* Sn6Pb2O (P-3m1): r2SCAN meta-GGA calculated band gap 0.0 eV
* C22H24S4 (P-1): rVV10 (remark: doubtful: the cell isn't fully relaxed) calculated band gap 1.6 eV
* Hf2CN (C2/m), at 3 GPa: r2SCAN meta-GGA calculated band gap 0.0 eV
* MnCo2Zn (R-3m): DFT (PBEsol) (remark: not the ground state; doubtful) calculated band gap 0.0 eV
* Ti3STe5 (P3m1), +3% equibiaxial strain in (0001): r2SCAN+D3(BJ) calculated band gap 0.0 eV
* CoAu7 (I4/mmm): HSE06 hybrid DFT calculated band gap 0.0 eV
* CsCuBr3 (I4/mmm): HLE16 calculated band gap 0.3 eV; vs experiment: CsCuBr3 (orthorhombic, face-sharing octahedral dimers, C2221): band gap = 1.8 eV (powder, 300 K, diffuse reflectance UV-Vis)
* Ca4Sn2S3O5 (Pm), -1% biaxial strain in the (001) plane: PBE0-1/3 calculated band gap 3.2 eV
* Zn2Al2Te5 (P-3m1): optB88-vdW calculated band gap 0.0 eV
* Ta3CrAl2C2 (P3m1), (0001)-plane biaxial strain: +3%, cell clamped out of plane: HSE06 hybrid DFT calculated band gap 0.0 eV
* Cs2ScAgH6 (Fm-3m): DD-r2SCANH calculated band gap 4.0 eV
* ordered Ga0.625Al0.375N (Amm2): HSE06 hybrid DFT calculated band gap 3.8 eV
* SrCu2GeS4 (P3221), uniaxial [11-20] strain of +3%: DFT (PBEsol) calculated band gap 1.0 eV; vs experiment: unstrained SrCu2GeS4 (trigonal): band gap = 2.8 eV
* Cr2Ru3Rh3Hg4 (Pmmm), on the lattice of Cr2Ru3Rh3Zn4: r2SCAN meta-GGA calculated band gap 0.0 eV
* Fe2Pd3Ni3 (Pm), -1.5% equibiaxial strain in (001): PBEsol+DMFT calculated band gap 0.0 eV
* MgCu2ZnO4 (Pmm2): HSE06 hybrid DFT (remark: doubtful) calculated band gap 0.8 eV
* Tl4CdHgS4 (P2/m): DFT (PBEsol) calculated band gap 0.6 eV
* TiTa3CN3 (P3m1): vdW-DF3-opt1 calculated band gap 0.0 eV
* Fe2Co7Pt3 (Cm): HSE12s calculated band gap 0.0 eV
* HF (Fm-3m), pressure: 1.5 GPa: HSE06 hybrid DFT calculated band gap 5.1 eV
* MgInSnBi (P4mm): HSE06 hybrid DFT calculated band gap 0.0 eV
* LiNiO6I (P312): DFT (PBEsol) calculated band gap 1.2 eV
* InAl3AsPSb2 (I212121), lattice fixed to that of InGa3AsPSb2: GW (G₀W₀@r2SCAN) calculated band gap 1.8 eV
* HfSnZnN (Cmcm): HSE06 hybrid DFT calculated band gap 0.0 eV
* InGaPSb (Pmmm): HSE06 hybrid DFT calculated band gap 0.0 eV
* Ge3Si4C3 (R3m), pressure: 3 GPa: DFT (PBEsol) calculated band gap 0.0 eV
* Y2SeO6 (I-42m), -2% equibiaxial strain in (110): AM05 calculated band gap 3.8 eV
* WZ GaAs, -1.5% equibiaxial strain in (11-20): MN15 calculated band gap 2.7 eV; vs experiment: unstrained GaAs (zincblende, F-43m): band gap = 1.43 eV
* CaSnS3 (Pm-3m), pressure: 12 GPa: r2SCAN+SOC calculated band gap 0.0 eV; vs experiment: CaSnS3 (orthorhombic, Pnma): band gap = 1.72 eV (film)
* Ga2AlN3 (Cm), Cm order with 50% unlike pairs: HSE06@PBE calculated band gap 3.9 eV; vs experiment: Ga2AlN3 (alloy, P63mc): band gap = 4.09 eV (film, photoluminescence peak)
* Mg3Sn2ZnO6 (P4mm), pressure: 3 GPa: DD-r2SCANH calculated band gap 3.1 eV
* NaBaTiBiO6 (F-43m), +0.5% equibiaxial strain in (001): DFT (PBEsol) (remark: doubtful: two programs disagree under PBEsol) calculated band gap 0.8 eV